Q: What does SCAN+rVV10 give for RbNaMgCdBi2 (space group Pmm2) (remark: doubtful: it includes the strain energy of another functional's geometry)?
A: The formation energy is -0.42 eV/atom.

Task: estimate the DD-RSH-CAM result for Xe (space group P63/mmc).
Answer: calculated band gap 10.31 eV
Measurements on Xe (Fm-3m) find a band gap of 9.3 eV (6 K, Wannier fit to the exciton series in reflectivity).